With PBEsol, we obtain for monoclinic La4O3S3 (P2/m, monoclinic) (at p = 4.5 GPa) a CBM effective mass of 0.82 m_0.
Calculations on Sc2InGa2N5 (R-3m) (+2.25% biaxial strain in the (0001) plane, other dimensions held) with PBE yield a nearest-neighbor distance averaged over all atoms of 2.244 Å, a shortest bond length from In to its first coordination sphere of 2.353 Å and a longest In bond length in the first coordination shell of 2.353 Å.
Calculations on In2Ga3AlN6 (Cm) (+2.4% biaxial strain in the (100) plane) with HSE06@PBE yield a computed band gap E_g of 1.92 eV.
Calculations on rhombohedral NaSbSe2 (R-3m, rhombohedral) (lattice fixed to that of NaAsSe2) with SevenNet-l3i5+D3(BJ) (machine-learned potential) yield a bulk modulus of 66 GPa.
With PBE+D3(BJ), we obtain for O1-NiO2 (P-3m1, trigonal) a total energy with respect to the I4/m structure of -46.10 meV per atom.
Calculations on GeHfCSn (R3m) with PBEsol yield an enthalpy of formation of 0.31 eV atom⁻¹.
Calculations on tetragonal AlScBi2O6 (P4/mmm, tetragonal) with MACE-MPA-0 (machine-learned potential) (remark: without LO-TO splitting) yield an ω_max(Γ) of 731 cm^-1.
Calculations on orthorhombic HfWTa3C5 (Imm2, orthorhombic) with WC yield a density of states within about 0.2 eV of the Fermi energy of 0.330 states/eV per atom.
Calculations on orthorhombic ScB3N4 (Imm2, orthorhombic) (at p = 3 GPa) with GFN1-xTB (tight binding) yield a mean atomic volume of 8.5 Å³ per atom.
Calculations on tetragonal Zn3Ca2Ba2HgO8 (P4/mmm, tetragonal) ([100] axis strained uniaxially by +0.8%) with PBEsol yield a mean atomic volume of 15.0 Å³ per atom.
With SCAN, we obtain for monoclinic Zn5HgS4Se2 (Cm, monoclinic) a reciprocal of the direction-averaged inverse hole effective mass of 0.422 m_0.
With rev-vdW-DF2, we obtain for ZnMg2SnO5 (P3m1) a mean atomic volume of 11.9 Å³ per atom.
Calculations on orthorhombic Al8CuRh2Co (Cmmm, orthorhombic) (-1% biaxial strain parallel to (100)) with PBE yield an a of 5.485 Å, a lattice constant b of 8.416 Å, a lattice constant c of 8.392 Å, a theoretical density of 4.665 g cm⁻³, a nearest-neighbor distance averaged over all atoms of 2.486 Å and a shortest bond length from Al to its first coordination sphere of 2.455 Å.
Calculations on CoAgCu2 (Pmm2) (-0.8% uniaxial strain along [001]) with PBEsol yield a density of states within about 0.2 eV of the Fermi energy of 0.893 states/eV per atom, a mean carrier speed at the Fermi energy of 2.923 10⁵ m/s, a spin polarization ratio near the Fermi energy of -62.34 %, a highest spin moment of any atom of 1.603 Bohr magnetons and a total energy per atom referenced to zero strain of 0.566 meV per atom.
With LDA, we obtain for trigonal ZnMg2O3 (P-3m1, trigonal) (+2% biaxial strain parallel to (0001)) a lowest optical phonon frequency at Γ (imaginary shown as negative) of 140.0 cm^-1.
With GFN1-xTB (tight binding), we obtain for BP (Fmm2) (remark: without LO-TO splitting) an ω_max(Γ) of 917 cm^-1. Measurements on BP (zinc blende, F-43m) find a highest zone-centre phonon of 794 cm⁻¹ (300 K, Raman scattering).